Calculated properties

* CaNi2SiAs in I4mm: PET-OMat-S (machine-learned potential) elastic stiffness constant C44 59.40 GPa, Poisson's ratio (Voigt–Reuss–Hill average) 0.279, longitudinal sound velocity v_l (polycrystalline) 5.510 km/s, aggregate shear-wave velocity V_S 3.050 km/s, elastic-constant Debye temperature T_D 402.6 K
* PtO in P42/mmc: GGA-PBEsol shear modulus (VRH average) 39.78 GPa, VRH Young's modulus 112.4 GPa, elastic stiffness constant C11 261.7 GPa, elastic stiffness constant C12 153.2 GPa, elastic stiffness constant C13 202.1 GPa, elastic stiffness constant C33 355.6 GPa
* beta-cristobalite SiO2 in #122: GGA-PBEsol lowest zone-center optical phonon frequency (negative if imaginary) 130.7 cm-1
* PtAgCu3 in R3m: HSE DOS within ~0.2 eV of E_F 0.268 states/eV per atom
* K2Li2SnSe4 in #12: GGA-PBEsol average electron effective mass 0.16 m_e
* Mo2RhAg in Pmmm: GGA-PBEsol formation energy per atom 0.18 eV atom⁻¹
* Si in Ia-3, -2.4% biaxial strain in the (001) plane: GFN1-xTB (tight binding) V/N 19.5 Å^3/atom; vs experiment: unstrained Si (Ia-3): volume 18.26 Å³/atom (diffraction)
* D03 Cu3Al, uniaxial strain ∥ [111]: +1.5%, transverse dimensions constant: r²SCAN DOS within ~0.2 eV of E_F 0.258 states/eV per atom, Fermi-surface average of v_F 12.16 10⁵ m/s, E_strain 2.502 meV per atom, uniaxial stress σ (positive in tension) 4.371 GPa
* AgZnVO4 in #82: GGA-PBEsol a 5.056 Å, c-axis lattice parameter 8.185 Å, mass per unit volume 4.575 g/cm3, average nearest-neighbour interatomic distance 1.834 Å, average nearest-neighbor distance around O (CN = 2) 1.826 Å
* ordered Si0.1Ge0.9 in #119, uniaxial strain ∥ [110]: +1.6%, transverse dimensions constant: GGA-PBEsol lowest zone-center optical phonon frequency (negative if imaginary) 61.06 cm-1
* Ba2AuO2Cl in #166, ε_biax = -1% in the (11-20) plane: r²SCAN E_strain 1.026 meV per atom, average in-plane stress (tensile positive) -0.635 GPa
* MgZn5S2Te4 in #8: HSE average nearest-neighbor distance around Zn (CN = 4) 2.570 Å, average nearest-neighbor distance around Mg (CN = 4) 2.638 Å
* ordered Mg0.6Zn0.4Se in #166: MACE-MPA-0 (machine-learned potential) elastic stiffness constant C44 30.96 GPa, Poisson's ratio (Voigt–Reuss–Hill average) 0.285, longitudinal sound velocity v_l (polycrystalline) 4.720 km/s, aggregate shear-wave velocity V_S 2.588 km/s, elastic-constant Debye temperature T_D 315.4 K
* Ag5Pd in #189: PET-OMAD-S (machine-learned potential) V/N 16.2 Å^3/atom
* Ti3SO5 in #157: r²SCAN+D3(BJ)-ATM formation energy per atom -2.89 eV atom⁻¹
* TlNiF6 in #148: HSE largest atomic spin magnetic moment 0.880 Bohr magnetons